DFT-PBE gives GaBP2 in P3m1 a directional harmonic mean hole mass ⟨1/mh*⟩⁻¹ of 0.319 m_e.
PBE+D3(BJ) gives rock salt MgS (-1% biaxial strain in the (001) plane) a directional harmonic mean hole mass ⟨1/mh*⟩⁻¹ of 0.508 m_e, a strain energy of 2.130 meV/atom and a mean in-plane stress (negative in compression) of -1.998 GPa.
optB88-vdW predicts that TaCu3S4 in I-42m (remark: doubtful) has a directional harmonic mean hole mass ⟨1/mh*⟩⁻¹ of 2.000 m_e.
mBJ gives CuAu-ordered GaInP2 a directional harmonic mean hole mass ⟨1/mh*⟩⁻¹ of 0.276 m_e.
DFT-PBE gives MgGeN2 in R-3m a directional harmonic mean hole mass ⟨1/mh*⟩⁻¹ of 0.704 m_e, a modulus of rigidity (Hill average) of 144.4 GPa, a Hill-averaged Young's modulus of 344.9 GPa, a C11 of 433.0 GPa and a C12 of 107.0 GPa.
DFT (LDA) predicts that Al3GaSb2As2 in P-4m2 has a directional harmonic mean hole mass ⟨1/mh*⟩⁻¹ of 0.144 m_e.
DFT-r2SCAN gives wurtzite AlN (+3% biaxial strain in the (0001) plane) a directional harmonic mean hole mass ⟨1/mh*⟩⁻¹ of 0.658 m_e, a strain energy of 26.46 meV/atom and a mean in-plane stress (negative in compression) of 13.06 GPa.
r2SCAN+rVV10 gives Cs2GeCl6 in Fm-3m (remark: doubtful) a directional harmonic mean hole mass ⟨1/mh*⟩⁻¹ of 1.805 m_e.
WC gives w-BN (at 2.5 GPa) a directional harmonic mean hole mass ⟨1/mh*⟩⁻¹ of 0.694 m_e.
GFN1-xTB (tight binding) predicts that cubic BAs in F-43m (+1.2% biaxial strain in the (111) plane) has a directional harmonic mean hole mass ⟨1/mh*⟩⁻¹ of 0.203 m_e, a strain energy of 4.542 meV/atom and a mean in-plane stress (negative in compression) of 4.518 GPa.
DFT-PBEsol predicts that MgBa3S4 in Pm-3m has a directional harmonic mean hole mass ⟨1/mh*⟩⁻¹ of 0.472 m_e, a modulus of rigidity (Hill average) of 27.21 GPa, a Hill-averaged Young's modulus of 69.01 GPa, a maximum zone-centre vibrational frequency of the computational cell of 214.7 1/cm, a Poisson's ratio νH in the Hill approximation of 0.268 and a polycrystalline P-wave velocity of 4.618 km s⁻¹.
DFT-PBEsol predicts that Li3As in P6_3/mmc (on the lattice of Li3P) has a directional harmonic mean hole mass ⟨1/mh*⟩⁻¹ of 0.537 m_e.
DFT-PBEsol predicts that BGa2AlN4 in P-42m has a directional harmonic mean hole mass ⟨1/mh*⟩⁻¹ of 0.607 m_e, a modulus of rigidity (Hill average) of 140.7 GPa, a Hill-averaged Young's modulus of 349.7 GPa, a C11 of 357.1 GPa and a C12 of 160.6 GPa.
DFT-PBEsol predicts that rock salt NaBr (-1.5% biaxial strain in the (110) plane, other dimensions held) has a directional harmonic mean hole mass ⟨1/mh*⟩⁻¹ of 1.025 m_e, a strain energy of 1.985 meV/atom and a mean in-plane stress (negative in compression) of -0.825 GPa.
Experimentally, ZnSe (zincblende, F-43m) has a hole mass of 0.6 m_e (300 K). DFT (LDA) gives wurtzite ZnSe a directional harmonic mean hole mass ⟨1/mh*⟩⁻¹ of 0.238 m_e.
PBE+D3 gives B2AsSb in R3m (+3% uniaxial strain along [0001]) a directional harmonic mean hole mass ⟨1/mh*⟩⁻¹ of 0.232 m_e.
DFT (LDA) predicts that rock salt CaS in Fm-3m (+1.5% biaxial strain in the (001) plane) has a directional harmonic mean hole mass ⟨1/mh*⟩⁻¹ of 0.459 m_e, a strain energy of 4.934 meV/atom and a mean in-plane stress (negative in compression) of 2.348 GPa.
PBE+D3(BJ)+SOC predicts that rock-salt BaS in Fm-3m (-1% biaxial strain in the (001) plane) has a directional harmonic mean hole mass ⟨1/mh*⟩⁻¹ of 0.557 m_e.
PBE+D4 predicts that Au2S in Pn-3m (at 4 GPa) has a directional harmonic mean hole mass ⟨1/mh*⟩⁻¹ of 0.368 m_e.
DFT-PBEsol predicts that GaAlN2 in R3m (-0.8% biaxial strain in the (0001) plane) has a directional harmonic mean hole mass ⟨1/mh*⟩⁻¹ of 0.495 m_e, a modulus of rigidity (Hill average) of 111.5 GPa, a Hill-averaged Young's modulus of 283.3 GPa, a C11 of 396.1 GPa and a C12 of 132.5 GPa.
PBEsol+D3 gives AuCs in Pm-3m (-2.4% uniaxial strain along [001]) a directional harmonic mean hole mass ⟨1/mh*⟩⁻¹ of 0.112 m_e.
In the lab, unstrained SiC (3C, F-43m) shows a hole mass of 0.45 m_e. GFN1-xTB (tight binding) gives zinc blende SiC (+1.8% shear strain between [001] and [110]) a directional harmonic mean hole mass ⟨1/mh*⟩⁻¹ of 0.758 m_e, a strain energy of 2.015 meV/atom and a shear stress τ of 3.185 GPa.
DFT (LDA) gives InAlCu2Te4 in I-4 a directional harmonic mean hole mass ⟨1/mh*⟩⁻¹ of 0.139 m_e and a mixing energy relative to CuInTe2 and CuAlTe2 in the I-42d structure of 2.767 meV/atom.
Experiment gives unstrained CdTe (zincblende, F-43m) a hole mass of 0.66 m_e. AM05+SOC gives cubic CdTe (-0.5% biaxial strain in the (110) plane) a directional harmonic mean hole mass ⟨1/mh*⟩⁻¹ of 0.095 m_e, a strain energy of 0.374 meV/atom and a mean in-plane stress (negative in compression) of -0.325 GPa.
Experimentally, KCl (Fm-3m) has a shear modulus of 9.3 GPa, a Young's modulus of 24.25 GPa (NaCl structure, polycrystal, 298 K, Voigt-Reuss-Hill average of single-crystal constants, from single-crystal elastic constants), a C11 of 40.78 GPa (NaCl structure, single crystal, 298 K, adiabatic, ultrasonic), a C12 of 6.6 GPa (single crystal, 300 K, adiabatic) and a C44 of 6.25 GPa (rocksalt). DFT-PBEsol predicts that B1 KCl has a directional harmonic mean hole mass ⟨1/mh*⟩⁻¹ of 1.588 m_e, a modulus of rigidity (Hill average) of 10.00 GPa, a Hill-averaged Young's modulus of 25.46 GPa, a C11 of 43.67 GPa, a C12 of 6.14 GPa and a C44 of 6.38 GPa.
DFT-PBEsol predicts that ZnHgS2 in P3m1 has a directional harmonic mean hole mass ⟨1/mh*⟩⁻¹ of 0.160 m_e, a modulus of rigidity (Hill average) of 22.12 GPa, a Hill-averaged Young's modulus of 59.73 GPa, a C11 of 90.38 GPa and a C12 of 50.63 GPa.
GLLB-SC gives antifluorite Na2Te (-2.4% biaxial strain in the (001) plane) a directional harmonic mean hole mass ⟨1/mh*⟩⁻¹ of 0.822 m_e.
Experiment gives ZnS (F-43m) a hole mass of 0.59 m_e (zincblende, 300 K). DFT-PBE gives zinc-blende ZnS in F-43m a directional harmonic mean hole mass ⟨1/mh*⟩⁻¹ of 0.373 m_e.
DFT-r2SCAN gives half-Heusler PtHfGe in F-43m (+0.8% uniaxial strain along [001]) a directional harmonic mean hole mass ⟨1/mh*⟩⁻¹ of 0.305 m_e, a strain energy of 0.501 meV/atom and a σ_uniaxial (tensile > 0) of 1.050 GPa.
DFT (LDA) predicts that TaKO3 in Pm-3m (at 15 GPa) (remark: doubtful) has a directional harmonic mean hole mass ⟨1/mh*⟩⁻¹ of 1.332 m_e.
DFT-PBE gives Rb2Te in Fm-3m (on the lattice of Rb2Se) (remark: doubtful) a directional harmonic mean hole mass ⟨1/mh*⟩⁻¹ of 1.898 m_e.
In experiments on GaP (F-43m) at ambient pressure, the hole mass is 0.5 m_e (mean value), the Young's modulus is 140 GPa and the C11 is 140.5 GPa (quoted from Yogurtcu et al. 1981). In experiments on GaP (zincblende, F-43m), the C12 is 62.53 GPa (single crystal, 300 K, n-type, 1-8e16 cm-3). In experiments on GaP (zincblende, F-43m) at ambient pressure, the shear modulus is 58 GPa (isotropic polycrystal average). DFT-PBEsol gives zinc blende GaP (at 2 GPa) a directional harmonic mean hole mass ⟨1/mh*⟩⁻¹ of 0.214 m_e, a modulus of rigidity (Hill average) of 54.46 GPa, a Hill-averaged Young's modulus of 137.0 GPa, a C11 of 144.3 GPa and a C12 of 69.18 GPa.